| Crystal | Symmetry | Case | Theory | Remark | Result | experiment |
|---|---|---|---|---|---|---|
| HfZr5N6 | Pmmm | - | PET-OMat-S (machine-learned potential) | - | Voigt–Reuss–Hill shear modulus 129.8 GPa; VRH Young's modulus 329.7 GPa | - |
| tetragonal BaTiO3 | P4mm | -1.5% uniaxial strain along [001] | GW (G₀W₀@LDA) | - | theoretical Eg^dir 3.874 eV | unstrained BaTiO3 (tetragonal, P4mm): smallest direct gap = 3.05 eV (single crystal, 298 K, from k^2 extrapolation, optical absorption edge) |
| spinel zinc chromite | - | under biaxial strain of -1.2% in the (001) plane | DFT-r2SCAN | not the ground state | volume 10 A^3/atom | unstrained ZnCr2O4 (Fd-3m): volume = 10.32 Å³/atom (298 K, diffraction) |
| lanthanum ferrite (LaFeO3) | Pnma | under biaxial strain of +2.25% in the (010) plane, other dimensions fixed | DFT-PBEsol | - | magnetization M 0.6 μ_B/atom | unstrained LaFeO3 (orthorhombic perovskite, Pnma): saturation moment per atom = 0.0088 μB (single crystal, in a saturating field, weak ferromagnetic moment of canted antiferromagnet) |
| ordered Mg0.5Zn0.5O | P4/mmm | under biaxial strain of -1.5% in the (100) plane | DFT-PBE | - | E(ε) − E(0) 4.899 meV atom⁻¹; ⟨σ∥⟩ (tension positive) -5.102 GPa | - |
| Pb2TiSnO6 | P4/mmm | in the Ca2TiSnO6 lattice | optB86b-vdW | - | theoretical Eg^dir 1.845 eV | - |
| Co2Ni2GeSi3 | Pm | - | DFT-PBE | doubtful: it includes the strain energy of another functional's geometry | enthalpy of formation -0.4 eV/atom | - |
| Ge4SSe2Te | Pm | Pm order with 22% unlike pairs | r²SCAN+rVV10 | - | volume 24 A^3/atom | - |
| MnFe2Pt4Ni5 | Pmm2 | - | SevenNet-l3i5 (machine-learned potential) | - | Voigt–Reuss–Hill shear modulus 67.91 GPa; VRH Young's modulus 180.4 GPa | - |
| ordered Zn0.25Hg0.75Te | P-43m | - | PET-OMat-S (machine-learned potential) | - | volume 35 A^3/atom | - |
| HfNbTi2O8 | P-4m2 | - | DFT-PBE | - | magnetization M 0.1 μ_B/atom | - |
| LuGaO3 | P3m1 | -1.2% biaxial strain in the (0001) plane | TASK | - | theoretical Eg^dir 2.254 eV | - |
| PbHgSTe | P4/mmm | - | DFT-PBEsol | - | volume 27 A^3/atom | - |
| Ga2AlPAs2 | I-4m2 | - | PET-OMAD-S (machine-learned potential) | - | lowest Γ-point phonon frequency excluding acoustic modes (imaginary reported as negative) 72.58 1/cm | - |
| IrCoNi2Si8 | P2/m | - | DFT-PBEsol | doubtful: it includes the strain energy of another functional's geometry | enthalpy of formation -0.5 eV/atom | - |
| BaPbZr2O6 | P4/mmm | under biaxial strain of -1% in the (001) plane | DFT-PBE | - | unit cell dimension a 4.168 Å; unit cell dimension c 8.464 Å; calculated density 7.037 g/cc; mean nearest-neighbour distance 2.263 Å; minimum first-shell coordination distance d_min of Pb 2.947 Å; maximum distance from Pb to its first-shell neighbors 2.963 Å | - |